Simulation summary

We ran DFT-r2SCAN on Ba$_2$Mn$_2$CuAlAs$_4$ [P$\bar{4}$m2, no. 115] and found that its formation enthalpy is -0.90 eV per atom.

When Rb$_5$K$_2$Te$_3$ [I4/mmm, no. 139] is calculated with r2SCAN+rVV10, the atomic volume is 52.6 Å3/atom.

We ran r2SCAN+U on LaNiO$_3$ [Pnma, no. 62] and found that its maximum atomic magnetic moment μ$_{max}$ is 1.20 μB, its μ_0M_s is 0.20 T, its magnitude of the spin polarisation P at the Fermi energy is 100 % and its energy gain of the FM state over the most stable alternative spin configuration is 25 meV per magnetic atom.

When TaRe$_2$Te$_3$ [Pm, no. 6] is calculated with r2SCAN+rVV10, the formation enthalpy is -0.20 eV per atom.

We ran PBEsol+DMFT at 600 K with a fixed double counting, paramagnetic on Ca3MnN3H [P63/m] (double counting: fixed, kelvin: 600) and found that its ratio of the DMFT effective mass to the band mass is 1.9, its Sommerfeld coefficient γ per formula unit from DMFT is 49.0 mJ/(mol K²), its largest long-time local moment (z component, paramagnetic DMFT) is 1.0 μB and its maximum instantaneous local moment along a single axis (DMFT) is 1.93 μB.

We ran DFT-r2SCAN on LiZr$_5$Sn$_3$ [P6$_3$/mcm, no. 193] and found that its formation enthalpy is -0.51 eV per atom.

When BeB$_4$ON$_4$ [R3m, no. 160] is calculated with DFT-r2SCAN, the magnetic moment per atom is 0.00 μB per atom.

When CdHfBr6 [R-3] is calculated with HSE06+D3, the atomic volume is 28.4 Å3/atom.

When Rb$_3$Co$_2$O$_5$ [C2/m, no. 12] (transition: Néel) is calculated with r2SCAN+U fit to orders, the θ$_{CW}$ (fit to energies of magnetic configurations) is -1318 K, the spin-wave bandwidth (total-energy mapping method) is 136 meV and the spin-wave velocity (total-energy mapping) is 48.4 km/s.

When NiAs-type CrSb [P6$_3$/mmc, no. 194] is calculated with DFT-PBE, the formation enthalpy is 0.06 eV per atom. Measurements on it find a formation enthalpy of -5.999 kJ/mol (powder, 298 K, high-temperature direct synthesis calorimetry).

When perovskite ScCrO$_3$ is calculated with a study of an altermagnet's splitting in HSE06 (with r2SCAN+rVV10's k-mesh correction) (remark: from a coarse k-mesh), the mean altermagnetic spin-splitting energy calculated with the HSE06 hybrid functional is 0.033 eV.

We ran DFT-r2SCAN on MoPt$_2$Zn [P4/mmm, no. 123] (nonmagnetic calculation) and found that its atomic volume is 14.7 Å3/atom.

When YCuB$_4$ [Cmmm, no. 65] is calculated with DFT-PBE, the magnetic moment per atom is 0.00 μB per atom.

We ran r2SCANh on Li$_5$CuO$_3$ [Immm, no. 71] and found that its magnetic moment per atom is 0.00 μB per atom.

We ran the learned potential PET-OMat, at its own relaxed structure and not DFT's on NdMg$_7$C$_2$ [P4/mmm, no. 123] and found that its equilibrium volume predicted by a machine-learned interatomic potential is 21.20 Å3/atom, its ML-potential energy of formation for structures optimised with the same potential is 0.034 eV per atom and its energy relative to competing phases from a machine-learning potential at its own optimized geometries is 80 meV per atom.

When Rb$_2$Ba$_2$V$_3$F$_{12}$ [R$\bar{3}$m, no. 166] is calculated with r2SCAN+U, the atomic volume is 15.6 Å3/atom.

When RbNa$_2$Au$_2$ [I4/mmm, no. 139] is calculated with DFT-r2SCAN, the formation enthalpy is -0.29 eV per atom.

We ran DFT-PBE on NaCl-type SnSe and found that its atomic volume is 27.8 Å3/atom. Experimentally, it has a volume of 27.27 Å³/atom (diffraction).

We ran DFT-HSE06 on CsPrMo$_2$O$_8$ [Pccm, no. 49] and found that its mass density is 4.68 g/cm3 and its E$_{compound}$ − E$_{competing}$ phases is -20 meV per atom.

When NO$_3$Br [P2$_1$2$_1$2$_1$, no. 19] is calculated with r2SCAN+rVV10, the atomic volume is 16.6 Å3/atom.

We ran DFT-PBE on TlPbI$_3$ [Cmcm, no. 63] and found that its formation enthalpy is -0.67 eV per atom.

When MgRhGe [P4/nmm, no. 129] is calculated with PBEsol, harmonic, the lowest Γ-point optical phonon frequency (PBEsol, negative if imaginary) is 137 cm-1, the PBEsol maximum zone-center phonon frequency without the nonanalytic term is 290 cm-1, the minimum phonon wavenumber over wave vectors that double the unit cell (DFT-PBEsol, negative when imaginary) is 38 cm-1, the PBEsol minimum phonon frequency ω$_{min}$ (negative if imaginary, otherwise set to 0) is 0 cm-1, the maximum phonon frequency (PBEsol) is 290 cm-1 and the ⟨ω$_{ph}$⟩ from PBEsol is 182 cm-1.

We ran DFT-r2SCAN on NbMnP [P$\bar{6}$2m, no. 189] and found that its E$_{compound}$ − E$_{competing}$ phases is 24 meV per atom and its electronic DOS g(E$_F$) is 0.44 per eV per atom.

We ran DFT-r2SCAN on Li$_3$VO$_4$ [I$\bar{4}$2m, no. 121] and found that its r2SCAN electronic dielectric constant is 3.08.